Calculated properties

Within HSEsol, HfZrTi$_{2}$S$_{8}$ [#156] (+4.5% (0001) biaxial strain) is found to have a calculated smallest direct gap of 0.764 eV. Within HSE06@PBE, low quartz (SiO$_{2}$) is found to have a calculated smallest direct gap of 8.093 eV. Measurements on SiO2 (P42/mnm) find an optical gap of 8.75 eV (single crystal, 290 K, optical absorption threshold). Within HSE06@PBE, ordered WSe$_{1.5}$S$_{0.5}$ [#8] (under biaxial strain of +3% in the (100) plane, other dimensions fixed) is found to have a calculated smallest direct gap of 1.856 eV. Within PBE0@PBE, MgZnGa$_{4}$O$_{8}$ [#216] is found to have a calculated smallest direct gap of 5.465 eV. In experiments on Zn0.5Mg0.5Ga2O4 (alloy, spinel, Fd-3m), the optical gap is 4.75 eV (single crystal, optical absorption). Within r2SCAN meta-GGA, Hf$_{2}$TiSiO$_{8}$ [#119] is found to have a calculated smallest direct gap of 4.197 eV. Within PBEsol+D3(BJ), In$_{2}$AlSb$_{3}$ [#156] (remark: doubtful: the gap is so narrow that the bands may be crossed or inverted) is found to have a calculated smallest direct gap of 0.036 eV. Within revPBE+D3, rocksalt CsCl [#225] (+2% [110] uniaxial strain, lateral dimensions fixed) is found to have a calculated smallest direct gap of 4.931 eV. Experiment gives unstrained CsCl (Pm-3m) a band gap of 8.3 eV. Within r2SCANh, Cd$_{5}$S$_{2}$Se$_{2}$Te [#119] (-0.75% (100) biaxial strain) is found to have a calculated smallest direct gap of 1.466 eV. Within PBE0, In$_{6}$P$_{3}$As$_{2}$Sb [#156] (-1.5% (0001) biaxial strain) is found to have a calculated smallest direct gap of 0.457 eV. Within DFT (PBE), ordered Sn$_{0.5}$Ge$_{0.5}$O$_{2}$ [#31] is found to have a calculated smallest direct gap of 0.672 eV. Be4I5Br3 [P1] was studied in HSE06@PBE, where its calculated smallest direct gap equals 5.407 eV. Within GW (G0W0 from PBE), TiSiO$_{4}$ [#65] is found to have a calculated smallest direct gap of 2.841 eV.